## Nb$_{6}$InSn (space group No. 200)
DFT-r2SCAN results
unscreened Drude plasma frequency ħω_p: 3.70 eV
ħω of the lowest plasmon: 19.56 eV
localised surface plasmon Q factor (−ε$_{1}$/ε$_{2}$) for 633 nm light: 0.08
total solar absorptance of an opaque surface: 39 %
daylight transmission at 10 nm thickness: 19 %
average interband ε₂ between 800 and 2500 nm: 42

## VMo2B2 (space group P4/mbm)
DFT-r2SCAN results
bulk elastic modulus: 306 GPa

## C$_{13}$H$_{11}$NO$_{4}$ (space group No. 2)
r2SCAN + spin-orbit coupling results
r2SCAN-calculated gap including spin-orbit effects: 2.29 eV

## PuRu2 (space group Fd-3m)
DFT-r2SCAN results
volume per atom: 18 Å3/atom
expt.: volume 17.38 Å³/atom (diffraction)